| Formula | Space group | Case | Theory | Calculated band gap [eV] | experiment |
|---|---|---|---|---|---|
| Nb4Mn4Ru4Al3Ga | #215 | - | PBEsol+DMFT | 0.00 | - |
| Mn4Fe3RuNi4Ga4 | P-43m | - | r²SCAN | 0.00 | - |
| Mg2RuGa | #194 | (10-10)-oriented surface, 11.2 Å film | r2SCAN-L | 0.00 | - |
| Sc2CuS | Cmcm | (110) surface, 10.5 Å film | HSE | 0.00 | - |
| MnAu2Ag | #119 | (100)-oriented surface, 4.0 Å film | HSE | 0.00 | - |
| Mn2Ge | P63/mmc | - | HSE | 0.00 | - |
| CaSc2Zn9 | C2/m | (100) surface, 8.5 Å film | HSE | 0.00 | - |
| ordered Ge0.75Si0.25C | #8 | (010)-oriented surface, 6.5 Å film | GGA-PBEsol | 0.00 | - |
| gadolinium orthoniobate (GdNbO4) | #13 | - | GGA-PBEsol | 3.17 | GdNbO4 (monoclinic fergusonite, C2/c): band gap 4.93 eV (powder, UV-vis diffuse reflectance) |
| Zr4PtCu | #97 | (100)-oriented surface, 13.3 Å film | HSE | 0.00 | - |
| Hf2SnS5Se | #8 | - | rev-vdW-DF2 | 0.50 | - |
| Ti2Sn | #139 | (001)-oriented surface, 13.5 Å film | GGA-PBEsol | 0.00 | - |
| ordered Hg0.5Zn0.5Te | #33 | (010)-oriented surface, 8.9 Å film | HSE | 2.10 | - |
| FeCoPdNi | #99 | - | PBEsol+DMFT | 0.00 | - |
| MgYRh | #62 | - | HSE | 0.00 | - |
| Pd2B | Pnnm | (110) surface, 10.4 Å film | HSE | 0.00 | - |
| Ti6BP2 | #189 | - | BLYP | 0.00 | - |
| Ti2IrO5 | #12 | - | vdW-DF2 | 0.00 | - |
| LuCo2Ge2 | #139 | (100)-oriented surface, 3.9 Å film | r2SCAN+rVV10 | 0.00 | - |
| LaPtPdIn | #160 | (11-20)-oriented surface, 9.2 Å film | rev-vdW-DF2 | 0.00 | - |
| Ca3Zn11 | #71 | - | GGA-PBEsol | 0.00 | - |
| Rh3Cu7 | C2/m | (100) surface, 12.9 Å film | HSE | 0.00 | - |
| PtCoCu2Al4 | #139 | - | PBEsol+DMFT | 0.00 | - |
| MgPd7Sb2As2 | #12 | (100)-oriented surface, 8.1 Å film | GGA-PBEsol | 0.00 | - |